Computed values

When dinickel silicide (Pnma) is calculated with BEEF-vdW, with its ensemble's spread, the formation energy is -0.52 eV/atom. When Ni2Si (Pnma) is measured, the formation enthalpy is -132 kJ/mol (anti-PbCl2 type, low-temperature form, 298 K).

When Hg2SO4 (P2/c) is calculated with HSE, the formation energy is -1.01 eV/atom. When it is measured, the formation enthalpy is -743.1 kJ/mol, or -1.1 eV/atom (monoclinic, 298 K).

When fluorite-type LaH2 (Fm-3m) is calculated with BEEF-vdW, with its ensemble's spread, the formation energy is -0.59 eV/atom. In experiments on LaH2 (Fm-3m), the formation enthalpy is -48.3 kcal/mol (298 K).

We ran r2SCAN0 on ZrPd (Cmcm) and found that its formation energy is -0.79 eV/atom. Experiment gives ZrPd (Cm) a formation enthalpy of -122.6 kJ/mol (high-temperature mixing calorimetry at 1400 K).